Calculations on C22F14 in C2/m (at 2 GPa) with DD-r2SCANH yield a theoretical band gap of 4.0 eV. Measurements on C22F14 (P21/c) find an optical gap of 1.78 eV (film, spectroscopic ellipsometry).

With AM05, we obtain for Pt3La in Pm-3m a density of states within about 0.2 eV of the Fermi level of 0.611 states/eV per atom and a mean Fermi velocity of 4.363 10⁵ m/s.

Calculations on Co4Zr3Ta in Pmmm with GGA-PBEsol yield a magnetic moment of 0.1 μB per atom.

With PET-OMat-S (machine-learned potential), we obtain for Co6MoTi in P-6m2 (at 8 GPa) a volume of 11 Å³ per atom.

With MACE-MPA-0 (machine-learned potential), we obtain for CoNi2Rh3Al6 in Pm a volume of 13 Å³ per atom.

Calculations on PdFe8Pt3 in P2/m with GGA-PBEsol yield a lowest optical phonon at the zone centre (negative if imaginary) of 59.94 cm⁻¹.

With SevenNet-l3i5 (machine-learned potential), we obtain for V3Zr in P4/nmm an elastic constant C44 of 24.50 GPa, a Poisson's ratio (Hill average) of 0.415, a longitudinal speed of sound in a polycrystal of 5.245 km/s, a transverse speed of sound in a polycrystal of 2.001 km/s and an elastic Debye temperature of 269.6 K.

Calculations on GaCuSTe in Cc with AM05 yield an electron effective mass of 0.09 electron masses.

Calculations on Ge9C7 in P3m1 with TM (remark: doubtful: it includes the strain energy of another functional's geometry) yield a formation energy of 0.7 eV per atom.

Calculations on Hf2CAs in P6_3/mmc with GGA-PBEsol yield a bulk modulus of 181 GPa.

Calculations on PbB2Te4 in I422 with MACE-MPA-0 (machine-learned potential) yield a shear modulus (Hill average) of 17.32 GPa, a Young's modulus (Hill average) of 43.87 GPa, an elastic constant C11 of 45.48 GPa, an elastic constant C12 of 23.00 GPa, an elastic constant C13 of 15.96 GPa and an elastic constant C33 of 87.88 GPa.

Calculations on Fe3N2 in I4/mmm (spins alternating (100) planes) with r²SCAN yield a density of states within about 0.4 eV of the Fermi level of 0.885 states/eV per atom, a largest spin moment on one atom of 3.150 μB and an energy relative to the ferromagnetic start of 28.73 meV per Fe atom.